B1 lead selenide by DFT-PBE => calculated bandgap 0.4 eV; vs observed: band gap = 0.18 eV (rocksalt, 82 K, optical absorption)
hexagonal vanadium diboride, -3% biaxial strain in the (0001) plane, other dimensions held by DFT-PBE => calculated bandgap 0.0 eV; vs observed: unstrained VB2 (P6/mmm): band gap = 0 eV (a metal, no gap)
barium hydride iodide (space group P4/nmm, no. 129) by GW (G0W0@LDA) => calculated bandgap 3.8 eV
MoS2, sheet, +1.6% uniaxial strain in its plane, at right angles to a shortest lattice vector, other dimensions held by hybrid DFT (HSE06) => calculated bandgap 2.0 eV